crystal; space group; case; theory; result; measured
TiNb2Ga; Ama2, No. 40; -; r2SCAN meta-GGA; mean atomic volume 16.9 Å3/atom; -
MgSc6O3N4; R3, No. 146; -; r2SCAN meta-GGA; mean atomic volume 11.0 Å3/atom; -
NbVTc2; Fm-3m, No. 225; -; r2SCAN meta-GGA; "mass density 9.51 g/cm3; energy above the lowest-energy combination of other phases 45 meV per atom; cohesive energy of the solid 6.30 eV/atom; total density of states (TDOS) at EF 0.37 per eV per atom"; -
LiNiPdSb(112) surface; P4/nmm, No. 129; no spin; DFT (PBEsol); surface energy σ 0.96 J/m2; -
MgBe2AlN3; R3m, No. 160; -; HSE06 hybrid DFT; heat of formation -1.16 eV/atom; -
MoBO4; I41/amd, No. 141; -; r2SCAN+U; net spin moment 0.00 μB per atom; -
Ag2Ge2Sb2Se5S(100) surface; Pc, No. 7; -; r2SCAN meta-GGA; surface energy σ 0.32 J/m2; -
MgCdInAsSe2; P63mc, No. 186; -; r2SCAN meta-GGA; incompressibility 52 GPa; -
ZnGe2Se; R3m, No. 160; -; r2SCAN meta-GGA; "mass density 5.22 g/cm3; energy above the lowest-energy combination of other phases 123 meV per atom; cohesive energy of the solid 3.24 eV/atom"; -
BaGe2P2; R-3m; -; r2SCAN meta-GGA; mean atomic volume 23.7 Å3/atom; BaGe2P2 (P42mc): volume = 24.66 Å³/atom (diffraction)
Sr2PbNbO6; P21/c; -; r2SCAN meta-GGA; net spin moment 0.00 μB per atom; -
BaSr2CrO5; I4/mcm; temperature: 600; Boltzmann equation in PET-OMat, on a structure that the potential relaxed and DFT didn't; average phonon linewidth-to-frequency ratio at 600 K from the Boltzmann transport equation with a machine-learned interatomic potential 19.50 %; -